DFT results

Measurements on Ga2AsP (alloy, F-43m) find a band gap of 2.0 eV (300 K). Within hybrid DFT (HSE06), CuAu-ordered Ga2AsP is found to have a computed bandgap of 1.89 eV.
hexagonal CaCuSb (P63/mmc) was studied in r2SCAN+rVV10, where its computed bandgap equals 0.00 eV.
Measurements on YBi (Fm-3m) find a band gap of 0 eV (metallic, no gap). Within r2SCAN+rVV10, rock-salt yttrium bismuthide is found to have a computed bandgap of 0.00 eV.
orthorhombic Cu3TaTe2Se2 (Cmm2) was studied in hybrid DFT (HSE06), where its computed bandgap equals 1.83 eV.
Within r2SCAN+rVV10, Dy6IrO12 (R-3) (remark: 4f levels left out) is found to have a computed bandgap of 0.96 eV.
Within hybrid DFT (HSE06), triclinic NaTbSi2O6 (P-1) (remark: 4f levels left out) is found to have a computed bandgap of 6.00 eV.
Within hybrid DFT (HSE06), monoclinic NaBiO2 (C2/c) is found to have a computed bandgap of 1.84 eV.
Within DFT (r2SCAN), monoclinic Zn3Al24O40 (Cm) is found to have a computed bandgap of 0.00 eV.